First-principles data

WC run on NaGeSb [P6_3mc] (remark: doubtful: it includes the strain energy of another functional's geometry) finished: energy of formation = -0.18 eV per atom
MVS run on PbSnO3 [C2/m], (100)-oriented surface, t_film = 6.3 Å finished: electron affinity = 3.79 eV
WC run on CsMgAgS2 [Cmme] finished: mean electron mass = 0.40 electron masses
HSE run on TaNi3 [P63/mmc] finished: calculated band gap = 0.00 eV
LDA run on CuSnZnMnSe4 [C2] finished: calculated band gap = 0.00 eV
GGA-PBEsol run on Y4ZnAl [P4/mmm], (110)-oriented surface, t_film = 9.9 Å finished: work function = 3.27 eV
HSE12 run on Y2IrSi2 [C2/m], point defect Rh_Ir, 1 out of 6 finished: density of states within about 0.4 eV of the Fermi level = 0.421 states/eV per atom
HSE run on SrTiN2 [P4/nmm], (100) surface, 13.5 Å film finished: calculated smallest direct gap = 2.408 eV [measured: bulk SrTiN2 (P4/nmm): band gap 1.63 eV (polycrystal, optical absorption edge)]
r²SCAN+SOC run on ordered Hf0.25Zr0.75N [P4/mmm], (110)-oriented surface, t_film = 11.4 Å finished: work function = 2.12 eV
rev-vdW-DF2 run on TaMo2B2 [P4/mbm] (remark: doubtful: it includes the strain energy of another functional's geometry) finished: energy of formation = -0.48 eV per atom
HISS run on Zr2TaTe6 [C2/m] finished: density of states within about 0.4 eV of the Fermi level = 0.340 states/eV per atom
LDA run on TaW4 [I4/m] finished: density of states within about 0.2 eV of the Fermi level = 0.375 states/eV per atom
HSEsol run on InAs [P4_2/mnm], (001)-oriented surface, t_film = 4.3 Å finished: electron affinity = 3.57 eV [measured: InAs (F-43m): electron affinity 4.9 eV (300 K)]
r²SCAN run on Ag6Cu5Al [Amm2], neutral point defect O_i, pure-element reservoirs, 36-atom supercell (remark: doubtful) finished: defect formation energy = -2.56 eV
PBE0 run on ordered GeS0.375Se0.625 [P1], neutral point defect S_Se (site 3 of 4), 32 atoms/cell finished: calculated widest gap near the Fermi level = 2.278 eV, calculated gap between filled and empty levels = 2.278 eV
LDA run on NbSiSb [P4/nmm], (100)-oriented surface, t_film = 9.1 Å finished: density of states within about 0.2 eV of the Fermi level = 0.568 states/eV per atom